| formula | symmetry | case | functional | remark | result | lab value |
|---|---|---|---|---|---|---|
| TbCd₂Ga | Fm-3m, no. 225 | - | DFT (PBEsol) | - | volume 21 Å³ per atom | - |
| cubic strontium hafnate | Pm-3m, no. 221 | - | r2SCAN meta-GGA | - | ΔEf -3.7 eV/atom | SrHfO3 (Pnma): formation enthalpy = -1784 kJ/mol (298 K, Kubaschewski's thermochemical tables) |
| CdSn₃S₂Se₂ | R-3m, no. 166 | +1% biaxial strain in (0001), no Poisson relaxation | DFT (PBEsol) | - | calculated band gap Eg 0.0 eV | - |
| RbSrVO₃ | Cmce, no. 64 | - | r2SCAN meta-GGA | - | calculated gap between occupied and unoccupied bands at the sampled k-points (may overestimate the band gap, reported as 0 below 0.1 eV) 1.31 eV | - |
| PtBrCl | Cc, no. 9 | - | rev-vdW-DF2 | - | density ρ 6.811 g/cm^3; average nearest-neighbour interatomic distance 2.375 Å; unit cell dimension a 12.17 Å; lattice constant b 3.763 Å; lattice parameter c 6.823 Å; lattice parameter β (conventional cell) 104.3 ° | - |
| AlIn3As4 | P-43m | - | DFT (PBEsol) | - | volume 27 Å³ per atom | - |
| VSnSe₄ | P-3m1, no. 164 | +2.25% biaxial strain in (0001), no Poisson relaxation | DFT-LDA | - | mean density of states in a window of roughly ±0.2 eV centred on EF 0.562 states/eV per atom; spin polarization near the Fermi level 74.52 %; maximum site-projected spin moment 1.480 μB | - |
| W2AlN | P63/mmc | -3% biaxial strain in the (11-20) plane | PET-OMat-S (machine-learned potential) | - | energy difference ΔE with respect to the unstrained lattice 29.37 meV per atom; average in-plane stress (tensile positive) -11.85 GPa | - |
| MnFeCo₃Ni₃ | P-4m2, no. 115 | (001) biaxial strain, ε = -1% | DFT (PBEsol) | - | mean density of states in a window of roughly ±0.2 eV centred on EF 1.184 states/eV per atom; spin polarization near the Fermi level -3.92 %; maximum site-projected spin moment 2.730 μB; energy difference ΔE with respect to the unstrained lattice 1.790 meV per atom; average in-plane stress (tensile positive) -2.640 GPa | - |
| NaYAsBr | R3m, no. 160 | (0001) biaxial strain, ε = -2% | DFT-LDA | - | static dielectric constant κ 14 | - |
| Heusler MnCo2Sb | Fm-3m | - | DFT (PBE) | doubtful | mean density of states in a window of roughly ±0.2 eV centred on EF 0.310 states/eV per atom; spin polarization near the Fermi level 46.50 % | - |
| BeZnSnGeP₄ | I-4, no. 82 | - | DFT-LDA | - | directional harmonic mean hole mass ⟨1/mh*⟩⁻¹ 0.215 m_0 | - |
| Ga2PSb | P-4m2 | - | SevenNet-0 (machine-learned potential) | - | B0 54 GPa | - |
| WMoS3Se | P3m1 | -1.2% biaxial strain in the (0001) plane | HSE06@PBE | - | calculated direct gap Eg,dir 2.363 eV | - |
| Au2BiS3 | P21/c | - | DFT (PBEsol) | - | calculated direct gap Eg,dir 0.733 eV | - |
| HfTi₅N₆ | P-6m2, no. 187 | - | DFT (PBEsol) | - | volume 10 Å³ per atom | - |
| TaNb4CN4 | Amm2 | at 4 GPa | DFT (PBE) | - | mean density of states in a window of roughly ±0.2 eV centred on EF 0.328 states/eV per atom | - |
| Al2TeSe | R3m | - | MACE-MPA-0+D3(BJ) (machine-learned potential) | - | stiffness matrix element C44 11.88 GPa | - |
| HgCdSTe | P3m1 | +0.75% uniaxial strain along [11-20] | Stillinger-Weber (force field) | - | energy difference ΔE with respect to the unstrained lattice 0.264 meV per atom; uniaxial stress (+ tensile, − compressive) 0.398 GPa | - |
| InAlSb2 | P-4m2 | +1% biaxial strain in the (110) plane | DFT (PBEsol) | - | lattice strain Δd/d0 of the (110) planes -1.049 % | - |
| SnSi₅C₂ | Cm, no. 8 | (001) biaxial strain, ε = +1.5% | GFN1-xTB (tight binding) | - | volume 17 Å³ per atom | - |
| LaFe₃B₄O₁₂ | R32, no. 155 | (0001) biaxial strain, ε = +1.5% | r2SCAN meta-GGA | not the ground state; doubtful | electron effective mass 6.77 m_0 | - |
| In₂CrF₄ | I4/mmm, no. 139 | - | r2SCAN meta-GGA | doubtful | maximum site-projected spin moment 2.861 μB | - |
| iron(II) selenide | - | two-dimensional structure | DFT (PBE) | doubtful | mean density of states in a window of roughly ±0.2 eV centred on EF 0.716 states/eV per atom | - |